compound	symmetry	case	theory	remark	result	lab value
indium bismuth sulfide In2BiS4	No. 74	-	r2SCAN	-	formation energy -0.54 eV/atom	-
NaCl-type scandium monoarsenide	-	-	r2SCAN+SOC	-	calculated band gap 0.00 eV	band gap 0 eV (metallic, no gap)
ordered NpAs0.25P0.75	No. 229	-	MACE-MPA-0 (machine-learned potential)	-	shear modulus (Hill average) 24.19 GPa; Young's modulus (Hill average) 67.99 GPa; highest zone-centre vibration of the computed cell 247.1 cm⁻¹; Poisson's ratio (Hill average) 0.405; longitudinal speed of sound in a polycrystal 3.609 km/s; transverse speed of sound in a polycrystal 1.439 km/s	-
Sc2SbBi	R-3m	neutral Bi-on-Sb antisite, 28-atom cell, from the pure elements	BEEF-vdW	doubtful: it includes the strain energy of another functional's geometry	formation energy 0.62 eV	-